Q: What does r2SCAN+U give for TiO2 (P-31m)?
A: The calculated smallest valence-to-conduction band separation at the same k-point is 2.55 eV.
Experiment gives TiO2 (anatase, I41/amd) a smallest direct gap of 3.98 eV (experiment quoted from earlier work).

Task: estimate the r²SCAN result for AuScO (P-1, triclinic).
Answer: density 9.69 g/cm³, energy relative to competing phases 94 meV per atom, atomisation energy per atom 5.79 eV/atom and total density of states (TDOS) at EF 0.19 per eV per atom

Task: estimate the r2SCAN+rVV10 result for SnRu2Se4 (Pca2_1, orthorhombic).
Answer: calculated smallest valence-to-conduction band separation at the same k-point 0.27 eV

Task: estimate the r²SCAN result for Sr2TiSiO6 (P2_12_12_1, orthorhombic).
Answer: ΔEf -3.3 eV/atom